First-principles data

Ge2SeS (Pmc21) (+1.2% equibiaxial strain in (001)) was studied in rev-vdW-DF2, where its atomic volume equals 23 Å3/atom.

Within PBE, AlGaCu2O4 (P2/m) is found to have an electron effective mass of 0.55 m₀.

Within LAK, ZrCo6SiGe5 (P6mm) (-1.5% equibiaxial strain in (0001)) (remark: doubtful: the average over energy may be far from the value at the Fermi level itself, and can even change the other way) is found to have a mean density of states in a window of roughly ±0.4 eV centred on EF of 0.526 states/eV per atom.

Within PET-MAD-S 1.6 (machine-learned potential), AlIn3N4 (Pm) (ε_[010] = -0.75%, uniaxial) is found to have an atomic volume of 14 Å3/atom.

Within PBEsol, wurtzite MgSe is found to have a B0 of 48 GPa. Experimentally, MgSe (Fm-3m) has a bulk modulus of 62.8 GPa (powder, energy-dispersive X-ray diffraction under pressure).

Rb5Cl4I (P4/mmm) (at 1 GPa) was studied in MACE-MPA-0 (machine-learned potential) (remark: without LO-TO splitting), where its highest Γ-point phonon frequency equals 181 cm^-1.

Within PET-OMat-S (machine-learned potential), Ti2SrBaO6 (P4/mmm) (ε_[001] = -0.75%, uniaxial) is found to have an atomic volume of 13 Å3/atom.

SnHfSr2O6 (C2/m) (+2% equibiaxial strain in (001)) was studied in TPSS, where its calculated lowest direct bandgap equals 3.810 eV.